| crystal | space group | theory | average plasma frequency ωp [eV] | lab value |
|---|---|---|---|---|
| IrAl₄ | C2/m | r2SCAN, from the Fermi surface | 4.42 | - |
| Zr₈S₁₃Cl | R3 | r2SCAN, from the Fermi surface | 1.71 | - |
| Cs₂RbBaBi₄O₁₂ | P4/mmm | r2SCAN+rVV10, from the Fermi surface | 2.59 | - |
| Mg2Hg | P4/nmm | r2SCAN, from the Fermi surface | 7.33 | - |
| Ca4ZrTiNb2O12 | P-1 | r2SCAN, from the Fermi surface | 1.93 | - |
| PbBiTe2 | R-3m | r2SCAN+rVV10, from the Fermi surface | 6.47 | - |
| TiTa₃N₄ | Pm3̄m | r2SCAN, from the Fermi surface | 10.41 | - |
| SrCaAlGeO₆ | F4̄3m | r2SCAN+rVV10, from the Fermi surface | 2.47 | - |
| TiWO₄ | P2₁/c | r2SCAN+rVV10, from the Fermi surface | 1.41 | - |
| Sc₃SiCl₃ | I4₁32 | r2SCAN, from the Fermi surface | 1.86 | - |
| Li₂IrF | P6₃/mmc | r2SCAN+rVV10, from the Fermi surface | 5.74 | - |
| K₂HfReO₆ | R3̄m | r2SCAN+rVV10, from the Fermi surface | 1.29 | - |
| LiGa₂F₆ | P4₂/mnm | r2SCAN, from the Fermi surface | 2.95 | - |
| Mg₂IrSn | P6₃/mmc | r2SCAN, from the Fermi surface | 4.83 | - |
| Cu3Sn2Sb | P63/mmc | r2SCAN+rVV10, from the Fermi surface | 7.44 | - |
| Sc₁₅Os₅C₁₉ | Cm | r2SCAN+rVV10, from the Fermi surface | 1.63 | - |
| Li₁₂Mg₃Si₄ | I4̄3d | r2SCAN, from the Fermi surface | 1.39 | - |
| KSrHfWO₆ | F4̄3m | r2SCAN+rVV10, from the Fermi surface | 3.57 | - |
| IrTe₂ | Pnma | r2SCAN, from the Fermi surface | 2.01 | IrTe2 (P-3m1): plasma energy 4.84 eV (single crystal, in the basal plane, 300 K, reflectance) |
| ordered In₀.₅Ga₀.₅ | P4/mmm | r2SCAN+rVV10, from the Fermi surface | 11.07 | - |
| TiNiZn₂ | F4̄3m | r2SCAN, from the Fermi surface | 2.89 | - |
| Li₅Ir₄F | R3̄m | r2SCAN+rVV10, from the Fermi surface | 6.80 | - |
| Y₂AsSe | P4/mmm | r2SCAN+rVV10, from the Fermi surface | 4.85 | - |